Computed values

| formula | symmetry | case | functional | remark | result | experimental value |
|---|---|---|---|---|---|---|
| ScVCr2O6 | R3, No. 146 | - | MACE-MPA-0 (machine-learned potential) | not the ground state | modulus of rigidity (Hill average) 83.71 GPa; E_VRH 219.2 GPa; elastic stiffness coefficient c11 308.5 GPa; elastic stiffness coefficient c12 155.4 GPa; elastic stiffness coefficient c13 135.2 GPa; elastic stiffness coefficient c33 267.2 GPa | - |
| Ga4SeTe5 | Imm2, No. 44 | - | r²SCAN | - | cell volume per atom 25.9 Å^3/atom | - |
| InAl3Se4 | P63mc | - | rev-vdW-DF2 | - | E_f -0.66 eV atom⁻¹ | - |
| TiSe2 | R-3m | at 2 GPa | rev-vdW-DF2 | - | cell volume per atom 22.3 Å^3/atom | TiSe2 (P-3m1) at ambient pressure: volume 21.60 Å³/atom (diffraction) |
| Bi2Se3O10 | C2/c, No. 15 | - | HSE | - | theoretical smallest direct gap 5.048 eV | - |
| Sc4SSeTe4 | Cm, No. 8 | - | GW (G0W0@r²SCAN) | - | theoretical smallest direct gap 1.619 eV | - |
| sodium hydroselenide (NaHSe) | P21/m, No. 11 | - | optB86b-vdW | doubtful | directional harmonic mean hole mass ⟨1/mh*⟩⁻¹ 0.650 m₀ | - |
| Ti2PtSiGe | Immm, No. 71 | - | r²SCAN | - | E_f -0.83 eV atom⁻¹ | - |
| Cd3PCl3 | Pm, No. 6 | constrained to the Cd3AsCl3 lattice | r²SCAN | - | modulus of rigidity (Hill average) 7.91 GPa; E_VRH 20.09 GPa; Poisson's ratio (Voigt–Reuss–Hill average) 0.270; isotropic aggregate VP 2.639 km s⁻¹; polycrystalline transverse sound velocity 1.481 km s⁻¹ | - |
| BaAg2ZrTeS2Se | P1, No. 1 | - | HSE | - | theoretical smallest direct gap 2.221 eV | - |
| SnGeSeTe | R3m | +2% biaxial strain in the (10-10) plane | mBEEF | - | E_strained − E_unstrained 3.380 meV per atom; average in-plane stress (tensile positive) 1.053 GPa | - |
| beta-acetonitrile (C2H3N) | Cmc21 | - | PBEsol+D3 | - | directional harmonic mean hole mass ⟨1/mh*⟩⁻¹ 2.119 m₀ | - |
| GaB3NPAs2 | Cm, No. 8 | - | PBEsol0 | - | strong-absorption edge at α = 10 × 10⁴ cm⁻¹ 3.790 eV; R at 589 nm 26.58 %; n at 589 nm 3.127; k (589 nm) 0.060; n at 193 nm 3.768; k (193 nm) 2.630 | - |
| Ir4Rh5Ni | P4/mmm, No. 123 | - | MACE-MPA-0 (machine-learned potential) | - | cell volume per atom 14.0 Å^3/atom | - |
| PbFI | - | 2D form, uniaxial strain εyy = -1%, y in-plane and ⊥ shortest lattice vector | SevenNet-0 (machine-learned potential) | - | E_strained − E_unstrained 0.324 meV per atom; uniaxial stress (tension positive) -0.344 N/m | - |
| CsLi3Ta4O12 | Im-3, No. 204 | - | GGA-PBEsol | - | median photon energy of the optical transitions 5.991 eV | - |
| Rh5Pt | P-62m, No. 189 | - | PET-OMat-S (machine-learned potential) | - | softest optical mode frequency at q = 0 (negative if unstable) 114.1 cm-1 | - |
| Ba2PbBr3I3 | P-6 | - | GGA-PBEsol | - | cell volume per atom 34.0 Å^3/atom | - |
| Cu7Cd | Fm-3m, No. 225 | -0.75% uniaxial deformation along [001] | GGA-PBEsol | - | cell volume per atom 12.4 Å^3/atom | - |
| Ba3SiI2 | Immm, No. 71 | - | PET-MAD-S 1.6 (machine-learned potential) | - | E_f -1.42 eV atom⁻¹ | - |
| Ag7Ga2 | P-3m1, No. 164 | +1% uniaxial deformation along [0001] | r²SCAN | - | cell volume per atom 17.1 Å^3/atom | - |
| Mg2ZnBN3 | P63/mmc, No. 194 | -1.5% biaxial strain parallel to (0001) | DFT-LDA | - | electron band mass 0.25 m₀ | - |
| Tl2YBiS4 | P2/m, No. 10 | - | r²SCAN | - | directional harmonic mean hole mass ⟨1/mh*⟩⁻¹ 0.449 m₀; modulus of rigidity (Hill average) 26.01 GPa; E_VRH 66.13 GPa; Poisson's ratio (Voigt–Reuss–Hill average) 0.271; isotropic aggregate VP 3.580 km s⁻¹ | - |
| tricalcium tungstate (Ca3WO6) | P21/c, No. 14 | at a pressure of 4.5 GPa | HSE | - | a 5.483 Å; b-axis length 5.770 Å; c-axis lattice parameter 9.605 Å; volumetric mass density 5.304 g/cm3; mean distance to the closest neighbouring atom 2.023 Å; shortest O–neighbor distance in the first coordination shell 1.905 Å | Ca3WO6 (P21/c): a = 5.54, b = 5.79 Å (powder XRD, on the paper's own axes) |
| epsilon-bismuth trioxide | Pccn, No. 56 | -1% uniaxial deformation along [100] | HSE | - | strong-absorption edge at α = 10 × 10⁴ cm⁻¹ 4.123 eV; R at 589 nm 15.97 %; n at 589 nm 2.331; k (589 nm) 0.000; n at 193 nm 2.461; k (193 nm) 1.523 | unstrained Bi2O3 (cubic): refractive index 2.42 (at 589 nm) |
| Fr2NaLiSe2 | P-4m2, No. 115 | - | PET-MAD-S 1.6 (machine-learned potential) | - | softest optical mode frequency at q = 0 (negative if unstable) 37.16 cm-1 | - |
| NiAg2CuIn2 | P3m1, No. 156 | - | SOGGA | - | cell volume per atom 15.9 Å^3/atom | - |
| Pt2Ni | P-3m1, No. 164 | - | r²SCAN+rVV10 | - | density of states within about 0.2 eV of the Fermi energy 0.735 states/eV per atom; average vF 5.227 10⁵ m/s; spin polarisation of the electronic states near the Fermi level -44.95 %; largest on-site spin moment 1.150 μB | - |
| rhombohedral AgBiSe2 | R-3m | - | r²SCAN+rVV10 | - | strong-absorption edge at α = 10 × 10⁴ cm⁻¹ 1.590 eV; R at 589 nm 59.84 %; n at 589 nm 6.911; k (589 nm) 2.501; n at 193 nm 1.015; k (193 nm) 1.470 | - |
| half-Heusler YNiSb | - | +1.6% biaxial strain parallel to (001) | GGA-PBEsol | doubtful | average in-plane stress (tensile positive) 3.496 GPa | - |
| Pb2GeI6 | R-3m, No. 166 | - | r²SCAN+rVV10 | - | electron band mass 0.39 m₀ | - |
| SrHfGe2O6 | F-43m, No. 216 | - | HSE | - | E_f -2.25 eV atom⁻¹ | - |